crystal & symmetry & case & experiment & functional & calculated band gap [eV] \\
\hline
scandium oxyfluoride (ScOF) & Pbcm & - & - & hybrid DFT (HSE06) & 6.30 \\
Cs$_2$NiSb$_2$ & Immm & - & - & hybrid DFT (HSE06) & 0.00 \\
La2SnTe3 & P-4m2 & - & - & HSEsol & 0.17 \\
CsGaCl4 & P21/m & - & - & optB86b-vdW & 4.22 \\
RhI$_2$Br & C2/m & - & - & hybrid DFT (HSE06) & 1.78 \\
K$_4$PdSe$_4$S & Pmm2 & - & - & r²SCAN+rVV10 & 0.84 \\
low-cristobalite AlPO4 & C2221 & - & AlPO4 (phase not stated): optical gap = 8.1 eV & r²SCAN0 & 8.61 \\
Nb$_3$B$_3$C & Cmcm & - & - & DFT (r2SCAN) & 0.00 \\
copper(I) bromide (CuBr) & R3m & - & CuBr (γ, cubic, F-43m): band gap = 3.08 eV (direct, at low temperature) & hybrid DFT (HSE06) & 2.31 \\
LaBi$_2$Te$_2$F$_2$ & R$\bar{3}$m & - & - & r²SCAN+rVV10 & 0.58 \\
Sr(OH)2 & Cmc21 & - & - & r²SCAN+rVV10 & 4.01 \\
RbBi$_2$F$_7$ & C2/m & - & - & hybrid DFT (HSE06) & 5.93 \\
cesium germanium triiodide (CsGeI$_3$) & R3m & start: r²SCAN & band gap = 1.6 eV & GW (G0W0@r²SCAN) & 1.43 \\
PtTeI8 & C2 & - & - & optB86b-vdW & 0.11 \\
RuIO$_6$ & R$\bar{3}$ & - & - & DFT (r2SCAN) & 0.22 \\
SbO2F & Pnma & - & - & DFT-PBEsol & 1.75 \\
La$_2$TeF$_4$ & R$\bar{3}$m & - & - & r²SCAN+rVV10 & 2.45 \\
Tl$_3$CuF$_6$ & C2/m & - & - & DFT (r2SCAN) & 0.72 \\
PbF4 & I41/amd & - & - & hybrid DFT (HSE06) & 3.53 \\
AsSeI & P3m1 & - & - & r²SCAN+rVV10 & 1.38 \\
AlLiSe₂ & I4̄2d & - & AlLiSe2 (Pna21): band gap = 3.6 eV (powder, optical band gap) & hybrid DFT (HSE06) & 3.97 \\
AuTa$_2$S$_6$ & C2/m & - & - & rev-vdW-DF2 & 0.00 \\
CsCd$_4$Bi$_3$ & P4/mmm & - & - & hybrid DFT (HSE06) & 0.00 \\
Rb2LiYP2 & P-4m2 & - & - & r²SCANh & 2.64 \\